Calculated properties

α-PbO2-type SnO₂ (Pbcn)
functional: r²SCAN+rVV10
calculated band-gap energy: 2.1 eV
experiment: SnO2 (Pbcn): band gap 3.74 eV (film, optical transmission)

MgZnSiO₄ (Imma)
functional: DD-RSH-CAM with spin-orbit coupling
calculated band-gap energy: 7.2 eV

PaAuSn (P6₃/mmc)
functional: DFT (PBEsol)
calculated band-gap energy: 0.0 eV

SrWON2 (Pca21)
functional: r²SCAN+rVV10
calculated band-gap energy: 1.2 eV

C₁₀H₁₇ (P1̄)
functional: HSE06+D3
calculated band-gap energy: 3.6 eV

NH4K6Na4Tl4Be6AlF30 (Cm)
functional: hybrid DFT (HSE06)
calculated band-gap energy: 6.4 eV

B2NOF7 (P1)
functional: hybrid DFT (HSE06)
calculated band-gap energy: 5.2 eV

Na₃Li₃As₂ (Cmce)
functional: DD-RSH-CAM with spin-orbit coupling
calculated band-gap energy: 1.7 eV

LiBa₂Bi (Fm3̄m)
functional: hybrid DFT (HSE06)
calculated band-gap energy: 0.0 eV

KYMg₂Se₄ (P3̄m1)
functional: hybrid DFT (HSE06)
calculated band-gap energy: 3.0 eV

KLiSn₂Te₃ (P6₃mc)
functional: HSEsol
calculated band-gap energy: 1.4 eV

Sr₂CdIrO₆ (P2₁/c)
functional: hybrid DFT (HSE06)
calculated band-gap energy: 2.0 eV